{"formula": "Ge2SiN4", "sg": "Cc", "case": "neutral Ge-on-Si antisite defect, 28-atom supercell", "xc": "HSE06@PBE", "calculated largest energy gap near the Fermi level [eV]": 4.064, "calculated highest occupied to lowest unoccupied eigenvalue gap [eV]": 4.064}
{"formula": "Si2GeO6", "sg": "C2", "case": "neutral Cu in an interstitial position, 54-atom supercell", "xc": "WC", "calculated largest energy gap near the Fermi level [eV]": 2.055, "calculated highest occupied to lowest unoccupied eigenvalue gap [eV]": 0.000}
{"formula": "Ga2PAs", "sg": "C2", "case": "Se substituting for P (site 3 of 3), 1 in 9", "xc": "PBE", "calculated largest energy gap near the Fermi level [eV]": 0.610, "calculated highest occupied to lowest unoccupied eigenvalue gap [eV]": 0.000, "experiment": "undoped Ga2PAs (alloy, F-43m): band gap 2.0 eV (300 K)"}
{"formula": "ordered Sn0.25Ge0.25Si0.5O2", "sg": "C2", "case": "neutral O monovacancy (site 2 of 4), 24-atom supercell", "xc": "LDA", "calculated largest energy gap near the Fermi level [eV]": 3.391, "calculated highest occupied to lowest unoccupied eigenvalue gap [eV]": 3.391}
{"formula": "ordered Ga0.5Al0.5As", "sg": "P3m1", "case": "Pb at the Al position (site 3 of 3), 1 out of 12", "xc": "rSCAN", "remark": "doubtful: the moment doesn't fit the electron count, so bands are partly filled on this k-mesh", "calculated largest energy gap near the Fermi level [eV]": 0.215, "calculated highest occupied to lowest unoccupied eigenvalue gap [eV]": 0.000}
{"formula": "ordered W0.5Mo0.5S1.5Se0.5", "sg": "P3m1", "case": "neutral S monovacancy (site 3 of 6), 36-atom supercell", "xc": "LDA", "calculated largest energy gap near the Fermi level [eV]": 0.238, "calculated highest occupied to lowest unoccupied eigenvalue gap [eV]": 0.125}
{"formula": "HfZrN2O", "sg": "Cm", "case": "neutral Hf vacancy (site 1 of 3), 30-atom cell", "xc": "LDA", "calculated largest energy gap near the Fermi level [eV]": 1.111, "calculated highest occupied to lowest unoccupied eigenvalue gap [eV]": 0.494}
{"formula": "ordered CdS0.6Se0.4", "sg": "R3m", "xc": "HSE06@PBE", "calculated largest energy gap near the Fermi level [eV]": 1.572, "calculated highest occupied to lowest unoccupied eigenvalue gap [eV]": 1.572}